First-principles data

Formula & Space group & Case & experimental value & Functional & Result \\
\hline
AgCuZnSiSe$_4$ & No. 82 & (101)-oriented surface & - & DFT (r2SCAN) & surface energy γ 0.39 J/m² \\
MgAl$_7$Mo$_8$O$_{24}$ & No. 1 & - & - & r2SCAN+U & shear modulus μ 60 GPa; modulus of elasticity 155 GPa \\
K$_2$BiSbTe$_4$ & No. 166 & - & - & HSE06 with spin-orbit coupling & HSE06 direct–fundamental gap difference including SOC 0.30 eV; SOC-induced band gap narrowing (HSE06) 0.51 eV \\
MoTcGe$_2$Si$_2$ & No. 14 & - & - & DFT (r2SCAN) & total magnetic moment per atom 0.00 μ_B/atom \\
wurtzite zinc sulfide & No. 186 & - & band gap 3.91 eV (2H, 2 K, gap at Gamma) & DD-r2SCANH with spin-orbit coupling & calculated E$_{gap}$ 4.00 eV \\
Y$_3$Ta$_7$O$_{22}$ & No. 163 & - & - & hybrid DFT (HSE06) & cell volume per atom 13.0 Å³ per atom \\
lanthanum(III) molybdate & No. 15 & - & volume 15.21 Å³/atom (diffraction) & hybrid DFT (HSE06) & cell volume per atom 15.3 Å³ per atom \\
Mg8Ga11Sn8As27 & I-4 & (100) surface & - & DFT (r2SCAN) & surface energy γ 0.64 J/m² \\
BeSnO$_3$ & No. 167 & - & - & DFT (r2SCAN) & cell volume per atom 10.1 Å³ per atom \\
InSnS$_2$Cl & No. 62 & - & - & r2SCAN+rVV10 & shear modulus μ 14 GPa; modulus of elasticity 36 GPa \\
Pb$_2$ThO$_4$ & No. 139 & - & - & DFT (r2SCAN) & splitting between the top two valence bands at the VBM 1.11 eV \\
AgGa$_{11}$O$_{17}$ & No. 63 & - & - & DFT (r2SCAN) & shear modulus μ 44 GPa; modulus of elasticity 119 GPa \\
SrCo$_2$Ni$_3$ & No. 191 & - & - & a learned potential, on slabs that it relaxed and DFT didn't & Wulff-averaged surface energy from slabs optimized by a machine learning interatomic potential without DFT relaxation 1.62 J/m²; relative area of the predominant {hkl} family on the equilibrium crystal shape (ECS), from MLIP-optimized slabs without DFT reoptimization 27 %; flatness of the Wulff polyhedron based on surface slabs relaxed only with a machine-learned force field 1; elongation of the Wulff construction from slabs optimized with a machine learning interatomic potential but not with DFT 1.14; sphericity of the equilibrium crystal shape from slabs relaxed with a machine-learning potential rather than DFT 0.98 \\
K$_2$PaSbO$_6$ & No. 225 & - & - & hybrid DFT (HSE06) & calculated minimum direct energy gap 5.18 eV; calculated SOC-corrected band gap 4.95 eV \\
BaBeO$_2$ & No. 64 & - & - & r2SCAN+rVV10 & shear modulus μ 39 GPa; modulus of elasticity 104 GPa \\
Cs$_2$RbCuWTeS$_4$ & No. 11 & - & - & r2SCAN+rVV10 & D$_{calc}$ 4.13 g/cm^3; signed distance to the hull of all other phases (positive above) 49 meV/atom \\
InSeS & P21/c & - & - & r2SCAN+rVV10 & D$_{calc}$ 4.84 g/cm^3; signed distance to the hull of all other phases (positive above) 94 meV/atom; cohesive energy (E$_{coh}$) 3.33 eV per atom \\
cobalt aluminide & No. 198 & - & CoAl (Pm-3m): bulk modulus 162 GPa & DFT (r2SCAN) & bulk elastic modulus 145 GPa \\
Al2C & R-3m & - & - & DFT (r2SCAN) & shear modulus μ 78 GPa; modulus of elasticity 195 GPa \\
KW$_3$Te$_3$ & No. 62 & (101)-oriented surface & - & r2SCAN+rVV10 & surface energy γ 0.29 J/m² \\
Yb4ZrN4 & P2/m & (20-1) surface & - & DFT (r2SCAN) & surface energy γ 1.61 J/m² \\
MgTa$_6$S$_3$ & No. 139 & - & - & r2SCAN+rVV10 & bulk elastic modulus 100 GPa \\
Ti$_4$AlSnB$_3$N & No. 187 & - & - & DFT (r2SCAN) & bulk elastic modulus 162 GPa \\
CeTh$_3$C$_4$ & No. 123 & (110)-oriented surface & - & r2SCAN+rVV10 & surface energy γ 1.02 J/m² \\